Simulation summary

orthorhombic silver indium sulfide AgInS2(100) surface (space group No. 31), 6.2 Å thick film by BEEF-vdW (remark: doubtful: it includes the strain energy of another functional's geometry) => surface energy γ 0.33 J/m²
TiMoS2Se2 (space group P3m1), Cl substituting for S (next to 3 Ti), 1 in 8 by HISS => average DOS within approximately ±0.4 eV of the Fermi level 0.198 states/eV per atom
hexagonal barium oxide BaO (space group No. 194) by SevenNet-l3i5 (machine-learned potential) => cell volume per atom 25.7 Å^3/atom
trigonal strontium lanthanum zinc silicide SrLaZn2Si2(11-20) surface (space group No. 164), 6.3 Å thick film by r2SCAN meta-GGA => vacuum work function 3.62 eV
tetragonal Mg4NbRh5 intermetallic (space group No. 123), (110) face, 8.8 Å thick film by DFT-LDA (remark: doubtful: it includes the strain energy of another functional's geometry) => surface energy γ 2.02 J/m²
In2Po5, Zn substituting for In in a sheet, 1 in 10 by BEEF-vdW (remark: doubtful) => M_tot per cell 0.471 μ_B, largest on-site spin moment 0.044 μ_B
2H-TaSe2, Zr dopant on a Ta site, substitution level 1/8 by rVV10 => substitution energy E_sub -1.04 eV
Au12Ge (space group Im-3) by PBEsol+D3 => average DOS within approximately ±0.4 eV of the Fermi level 0.340 states/eV per atom
rhombohedral In6AlAs6Sb (space group No. 160) by SevenNet-l3i5 (machine-learned potential) => B_0 49 GPa
tetragonal PtCu5 intermetallic (space group No. 123) by r2SCAN meta-GGA => calculated VBM–CBM gap 0.00 eV
monoclinic calcium silver fluoride Ca3Ag2F8(100) surface (space group No. 10), 13.3 Å thick film by DFT-LDA => electron affinity (EA) 4.21 eV
cubic francium potassium yttrium bromide Fr2KYBr6 (space group No. 225) by PET-MAD-S 1.6+D3(BJ) (machine-learned potential) => E_f -2.27 eV per atom
rhombohedral platinum boride PtB (space group No. 166), Pd dopant on a Pt site, substitution level 1/14 by PET-OMat-S (machine-learned potential) => substitution energy E_sub 0.36 eV
cubic Ti6ZnBi intermetallic (space group No. 200), Ge dopant on a Bi site, substitution level 1/4 by AM05 => average DOS within approximately ±0.4 eV of the Fermi level 1.384 states/eV per atom
hexagonal hafnium aluminum arsenide Hf6AlAs2(10-10) surface (space group No. 189), 12.5 Å thick film by GGA-PBEsol => vacuum work function 3.74 eV
triclinic K2B4BiPO12 (space group No. 2) by HLE17 (remark: doubtful) => average electron effective mass 2.38 m₀
orthorhombic tantalum platinum silicide TaPt2Si3(010) surface (space group No. 26), 9.3 Å thick film by r2SCAN meta-GGA => mean nearest-neighbor separation 2.441 Å, slab thickness between the outermost nuclei 7.864 Å, separation of the closest pair of atoms 2.370 Å
monoclinic yttrium silver indium sulfide Y3Ag4InS8 (space group No. 12), Co dopant on an Ag site (site 1 of 3), substitution level 1/8 by r2SCAN0 => calculated HOMO-LUMO gap 2.127 eV, largest on-site spin moment 1.989 μ_B
ScBN2 (space group C2/m) by r2SCAN meta-GGA => unit cell dimension a 11.15 Å, cell parameter along the b axis 2.701 Å, lattice parameter c 5.480 Å, ρ 3.744 g/cm^3, mean nearest-neighbor separation 1.646 Å, β (conventional cell) 115.8 deg
tetragonal hafnium tantalum selenide HfTaSe (space group No. 129), atomically thin sheet, 1 layer thick by r2SCAN+D3(BJ) (remark: doubtful) => average DOS within approximately ±0.2 eV of the Fermi level 0.609 states/eV per atom
NpSeO5 (space group P21/m) by HISS => magnetic moment per atom 0.14 μB per atom
orthorhombic Pd5Au intermetallic (space group No. 65), (100) face, 7.8 Å thick film by WC => vacuum work function 5.19 eV
orthorhombic ordered InAs0.5Sb0.5(110) surface (space group No. 26), 3.9 Å thick film by HSE06 hybrid DFT => calculated minimum direct band gap 2.006 eV [observed: InAs0.5Sb0.5 (alloy, zinc blende, F-43m): band gap = 0.11 eV (film, 5 K, magneto-infrared transmission)]
La2Ni2Ga (space group Cmmm) by rMS-RPBEl (remark: doubtful: it includes the strain energy of another functional's geometry) => E_f -0.44 eV per atom
tetragonal ordered KNaSe0.5Te0.5 (space group No. 99), As dopant on a Te site, substitution level 1/8 by GGA-PBEsol => calculated widest gap in the density of states around E_F 1.293 eV, calculated HOMO-LUMO gap 0.000 eV
zinc-blende BeS, Bi dopant on a S site, substitution level 1/27 by TASK => M_tot per cell 0.993 μ_B, largest on-site spin moment 0.346 μ_B
In2Al2N3Sb (space group Pm), O substituting for N (site 3 of 6), 1 in 12 by r2SCAN meta-GGA => unit cell dimension a 6.573 Å, cell parameter along the b axis 3.427 Å, lattice parameter c 11.90 Å, mean dopant-site bond length (CN = 2) 1.727 Å, relative change in mean atomic volume 0.777 %
Cr2Ag2SbS6 (space group C2/m) by PBEsol+SOC => largest on-site spin moment 2.672 μ_B, magnitude of the largest atomic orbital magnetic moment 0.027 μ_B
La3In2 (space group Immm), (010) surface, 7.4 Å film by GGA-PBEsol => surface energy γ 1.01 J/m²
Ti5AgAl4 (space group P4/mmm), neutral Al vacancy (site 1 of 2), 40-atom cell, from the pure elements by GGA-PBEsol => energy of formation 2.93 eV
cubic indium germanide In2Ge(110) surface (space group No. 225), 11.9 Å thick film by GGA-PBEsol => average DOS within approximately ±0.2 eV of the Fermi level 0.575 states/eV per atom
orthorhombic V5Ni intermetallic (space group No. 65), (010) face, 6.0 Å thick film by GGA-PBEsol => vacuum work function 4.84 eV